First-principles data

| formula | symmetry | system | method | result | experimental value |
|---|---|---|---|---|---|
| Hg6SeTe5 | P3m1 | neutral Se interstitial, 36-atom cell, from the pure elements | PBEsol | defect formation energy 0.75 eV | - |
| (11-20)-oriented wurtzite tin monocarbide surface | #186 | H-terminated 5.3 Å slab | LDA | calculated VBM–CBM gap 2.91 eV | - |
| GaP (gallium monophosphide) | - | - | PBEsol | atomic volume 20.1 A^3/atom | volume 20.24 Å³/atom (diffraction) |
| In3La3TlGa2 | P3 | Pb substituting for Ga (next to 3 In and 6 La), 1 in 6 | PBE | substitution energy 0.18 eV | - |
| Zr2Si | I4/mcm | - | PBEsol | unit-cell parameter a 6.553 Å; c lattice constant 5.262 Å; crystallographic density D_x 6.189 g/cm3; nearest-neighbor distance averaged over all atoms 2.743 Å; closest atom–atom distance 2.631 Å | a = 6.612, c = 5.294 Å (diffraction), density 5.99 g/cm³ (tetragonal, theoretical density) |
| monoclinic ZrHfS4 | #10 | two-dimensional structure, 2 ML | HSE06@PBE | conduction band minimum below the vacuum level 4.92 eV | - |
| orthorhombic GaNiPdAs | #31 | - | r2SCAN | unit-cell parameter a 3.479 Å; unit cell dimension b 5.654 Å; c lattice constant 6.062 Å | - |
| monoclinic LiPSe2 | #9 | neutral V_P defect, +2.4% biaxial strain in the (100) plane of the ordered structure, 32-atom supercell, referenced to the pure elements | SevenNet-0 (machine-learned potential) | defect formation energy 0.53 eV | - |
| monoclinic MoWS2Te2 | #8 | two-dimensional structure, 2 ML | PBE+D3(BJ) | cleaving energy 0.79 J m⁻² | - |
| TaAs | P-6m2 | neutral As vacancy, 36-atom cell, As-rich | PBEsol | defect formation energy 4.27 eV | - |
| orthorhombic HfSi2 (hafnium disilicide) | #70 | (100) surface plane, film thickness 5.1 Å | PBE | vacuum work function 3.66 eV | HfSi2 (Cmcm): work function 4.51 eV (298 K) |
| In5GaPSbAs4 | Cm | - | PBE | atomic volume 29.1 A^3/atom | - |